{"compound": "orthorhombic HfTaNb2C4", "space_group": "No. 65", "method": "MS2", "remark": "doubtful: it includes the strain energy of another functional's geometry", "energy of formation [eV/atom]": -0.71}
{"compound": "trigonal Hg2SSe", "space_group": "No. 156", "system": "+3% biaxial strain in the (0001) plane", "method": "Stillinger-Weber (force field)", "energy relative to the unstrained cell [meV/atom]": 14.16, "mean in-plane stress, positive in tension [GPa]": 2.786}
{"compound": "orthorhombic Hf2ZrVO8", "space_group": "No. 65", "system": "-3.6% biaxial strain in the (001) plane", "method": "HSE06", "net moment [μB/atom]": 0.08}
{"compound": "monoclinic CuCrO2", "space_group": "No. 12", "system": "+1% biaxial strain in the (001) plane", "method": "PBEsol", "volume [Å³/atom]": 10.6, "expt.": "unstrained CuCrO2 (R-3m): volume = 10.91 Å³/atom (diffraction)"}
{"compound": "orthorhombic Ta3N5", "space_group": "No. 63", "system": "-1% biaxial strain in the (001) plane", "method": "PBEsol", "lattice constant a [Å]": 3.845, "lattice constant b [Å]": 10.12, "lattice constant c [Å]": 10.33, "density [g/cm³]": 10.13, "mean distance to the nearest neighbour [Å]": 1.984, "shortest distance from N to its first shell of neighbours [Å]": 1.940, "expt.": "Ta3N5 (Cmcm): a = 3.893, b = 10.264, c = 10.264 Å (diffraction, on the paper's own axes); unstrained Ta3N5 (Cmcm): density = 9.85 g/cm³"}
{"compound": "BaTiO3", "space_group": "Amm2", "system": "+2.4% biaxial strain in the (001) plane, other dimensions held", "method": "rigid-ion Morse (force field)", "remark": "doubtful", "energy relative to the unstrained cell [meV/atom]": 17.16, "mean in-plane stress, positive in tension [GPa]": 8.431}
{"compound": "cubic Sn3Si5", "space_group": "No. 215", "method": "PBEsol", "mean electron mass [m_e]": 0.17}
{"compound": "anatase-type SnO2", "space_group": "I41/amd", "system": "-2% uniaxial strain along [110]", "method": "PBEsol", "lowest optical phonon at the zone centre (negative if imaginary) [cm⁻¹]": 142.4, "mean electronic relative permittivity": 4.171, "long-wavelength refractive index (mean over directions)": 2.042, "expt.": "unstrained SnO2 (P42/mnm): refractive index = 2.04; unstrained SnO2 (rutile, P42/mnm): electronic permittivity = 3.92 (low temperature)"}
{"compound": "rhombohedral YAl3O6", "space_group": "No. 148", "method": "PBEsol", "lowest optical phonon at the zone centre (negative if imaginary) [cm⁻¹]": 152.0, "mean electronic relative permittivity": 3.310}
{"compound": "Na2H2OS", "space_group": "Pm", "system": "+1.6% uniaxial strain along [001]", "method": "WC", "theoretical band gap [eV]": 2.91}
{"compound": "WNI", "system": "nanosheet, on the lattice of WNBr", "method": "LDA", "theoretical band gap [eV]": 0.00}
{"compound": "monoclinic SnSi3C4", "space_group": "No. 8", "method": "PET-MAD-S 1.6 (machine-learned potential)", "energy of formation [eV/atom]": 0.05}
{"compound": "monoclinic Ga3AlAs3Sb", "space_group": "No. 8", "method": "r2SCAN", "shortest distance from As to its first shell of neighbours [Å]": 2.435, "longest distance from As to its first shell of neighbours [Å]": 2.498}
{"compound": "monoclinic TiNbCN", "space_group": "No. 8", "method": "PET-MAD-S 1.6 (machine-learned potential)", "shear modulus (Hill average) [GPa]": 154.7, "Young's modulus (Hill average) [GPa]": 385.3, "Poisson's ratio (Hill average)": 0.246, "longitudinal speed of sound in a polycrystal [km/s]": 8.339, "transverse speed of sound in a polycrystal [km/s]": 4.841, "elastic Debye temperature [K]": 730.5, "expt.": "TiNbCN (alloy, Fm-3m): Young's modulus = 460 GPa (sound velocity), Poisson's ratio = 0.22 (sound velocity)"}
{"compound": "WMo3S7Te", "space_group": "P3m1", "system": "-2% biaxial strain in the (0001) plane", "method": "HSE06@PBE", "theoretical smallest direct gap [eV]": 1.517}
{"compound": "Ba2OS", "space_group": "R-3m", "system": "+2% biaxial strain in the (0001) plane", "method": "PBE+D3(BJ)", "energy relative to the unstrained cell [meV/atom]": 6.322, "mean in-plane stress, positive in tension [GPa]": 1.832}